First-principles data

Calculations on MoNbRbO$_6$ (space group R3m) with DFT (PBE) yield a magnetization M of 0.00 μB/atom.

With HSE06 hybrid DFT, we obtain for K2PtAs2 (space group Cmmm) a theoretical band gap E$_g$ of 0.00 eV.

With r2SCAN meta-GGA, we obtain for Mo$_3$TiNa$_2$O$_{12}$ (space group R3) a formation energy from the elements of -2.30 eV/atom.

Calculations on ordered Rb$_{1.25}$Na$_{1.75}$LuF$_6$ (space group P2) (compare: mixture) with RPBE yield a volume calculated with the RPBE functional of 18.23 Å³ per atom and a ΔE$_f$ (RPBE) of -3.186 eV/atom.

With r2SCAN meta-GGA, we obtain for InMg$_2$Y (space group P4/mmm) a crystal density of 4.30 g/cm3, an E$_{compound}$ − E$_{competing}$ phases of 44 meV/atom, an energy of cohesion of 2.83 eV/atom and a N(E$_F$) of 0.50 per eV per atom.

Calculations on CdSr$_2$ (space group I4/mmm) with r2SCAN meta-GGA yield a formation energy from the elements of -0.24 eV/atom.

With r²SCAN+rVV10, we obtain for LuCrSe3 (space group R3c) a max. atomic moment of 2.95 Bohr magnetons, a magnetization of 0.30 T and an energy change from FM to the most stable non-FM ordering of 12 meV per magnetic atom.

Calculations on BeCa$_2$AsP (space group Cmc2$_1$) with HSE06 hybrid DFT yield a theoretical E$_g$^dir of 1.29 eV, a crystal density of 2.94 g/cm3 and an E$_{compound}$ − E$_{competing}$ phases of 46 meV/atom.

With r2SCAN meta-GGA, we obtain for Sn$_7$Sc$_2$ (space group Immm) a formation energy from the elements of -0.27 eV/atom.

With G0W0 from r²SCAN, we obtain for BiSbTeS$_2$ (space group R3m) (start: r²SCAN) a min. E$_g$^dir (G0W0, r2SCAN start) of 1.14 eV and a minimum direct gap minus fundamental gap from G0W0 on top of r2SCAN of 0.00 eV.

Calculations on WCu$_2$Te$_4$ (space group I$\bar{4}$2m) with r²SCAN+rVV10 yield a magnetization M of 0.00 μB/atom.

With r²SCAN+rVV10, we obtain for Pb$_2$KSbTe$_4$ (space group R3m) a lowest optical phonon frequency of 31 cm^-1 and a highest zone-centre vibrational frequency including the LO shift of 160 cm^-1.

Calculations on K$_2$S$_2$O$_3$ (space group Pnma) with r²SCAN+rVV10 yield a magnetization M of 0.00 μB/atom.

With r²SCAN+U, harmonic, we obtain for FeNi$_5$Li$_2$O$_8$ (space group Cmmm) a lowest optical phonon frequency at Γ from r2SCAN+U (negative if imaginary) of 176 cm^-1, a r2SCAN+U maximum zone-center phonon frequency without the nonanalytic correction of 568 cm^-1, a lowest phonon frequency at cell-doubling wave vectors (r2SCAN+U, negative if imaginary) of 105 cm^-1, a r2SCAN+U most negative phonon frequency (0 if no imaginary modes) of 0 cm^-1, a maximum phonon frequency ω$_{max}$ calculated with r²SCAN+U of 577 cm^-1 and a ⟨ω$_{ph}$⟩ (r2SCAN+U) of 334 cm^-1.

With r²SCAN+rVV10, we obtain for Li2MgSnTe4 (space group I-4) a volume of 32.5 Å³ per atom.

With HSE06 hybrid DFT, we obtain for barium tellurite (space group R3c) a theoretical E$_g$^dir of 4.58 eV and a crystal density of 5.76 g/cm3. In experiments on BaTeO3 (P21/m), the smallest direct gap is 3.8 eV (powder, diffuse reflectance).

Calculations on Ti$_3$ScCN$_3$ (space group Pm$\bar{3}$m) with r2SCAN meta-GGA yield a r2SCAN resistivity of a square wire of width 8 nm at 300 K of 26.2 μΩ-cm.

Calculations on CuBaP (space group P6$_3$/mmc) with isotropic Eliashberg theory in PBEsol yield an isotropic Migdal–Eliashberg critical temperature of 0.0 K.

With r²SCAN, for the best-conducting or the mean polarisation, we obtain for ScCo2Ge2 (space group I4/mmm) (remark: above a zero of ε1 at 1.06 eV that is too damped to count) a lowest plasmon energy for the electric field along the most conductive direction or averaged over directions of 17.82 eV.

Calculations on Ag$_3$Ca$_3$Sb$_2$P (space group P$\bar{6}$2m) with r2SCAN meta-GGA yield a crystal density of 5.68 g/cm3, an E$_{compound}$ − E$_{competing}$ phases of 33 meV/atom, an energy of cohesion of 3.39 eV/atom and a N(E$_F$) of 0.00 per eV per atom.

Calculations on Pb$_2$Ag$_2$Cs$_3$Cl$_9$ (space group Cmce) with r2SCAN meta-GGA yield a theoretical E$_g$^dir of 2.36 eV.

With r²SCAN+rVV10, we obtain for tetragonal Pb$_2$CsCl$_5$ (space group I4/mcm) a magnetization M of 0.00 μB/atom.

With r2SCAN meta-GGA, we obtain for Ca3O2Te (space group P-3m1) a volume of 18.9 Å³ per atom.

With r2SCAN meta-GGA, we obtain for KScO2 (space group R-3m) a volume of 13.7 Å³ per atom.